First-principles data

According to HSE06, orthorhombic CaO₂ (space group Cmcm, #63) (using the SrO₂ cell parameters) (remark: without LO-TO splitting) has a highest optical phonon frequency at Γ of 904 cm⁻¹.
Experiment gives unstrained GaCo2Hf (Fm-3m) a saturation moment per atom of 0.15 μB. At the AM05 level, L21 GaCo₂Hf (-3% uniaxial deformation along [111]) shows a magnetization M of 0.23 μB per atom.
According to rMS-RPBEl, orthorhombic TiW₃ (space group Ama2, #40) (using the W₃Mo cell parameters) (remark: doubtful) has an electronic density of states near the Fermi level (within about 0.2 eV) of 0.903 states/eV per atom.
According to r2SCAN+rVV10, rhombohedral Al₄Te₂SeS (space group R3m, #160) has an electron effective mass m* of 0.45 m_0.
According to PET-OMat-S+D3(BJ) (machine-learned potential), rhombohedral SnCu₂Cl₆ (space group R3̄, #148) has a B0 of 21 GPa.
According to r2SCAN, tetragonal TiHfP (space group P4/nmm, #129) has an electronic density of states near the Fermi level (within about 0.4 eV) of 0.495 states/eV per atom and a frequency of the highest optical mode at Γ in the computed cell of 404.8 cm⁻¹.
At the LDA level, monoclinic Pd₃Ni₃Na₄ (space group Cm, #8) (remark: doubtful: it includes the strain energy of another functional's geometry) shows a mixing enthalpy with respect to Immm Na₂Pd₃ and Immm Na₂Ni₃ of -5.878 meV per atom.
According to PBEsol, hexagonal Al₃RhZr₃Ge₂ (space group P6̄2m, #189) has a density ρ of 6.553 g/cc, an average distance from each atom to its closest neighbor of 2.639 Å, a unit-cell parameter a of 6.670 Å, a c of 3.964 Å and a ⟨d⟩ from the Rh site to its 9 NNs of 2.625 Å.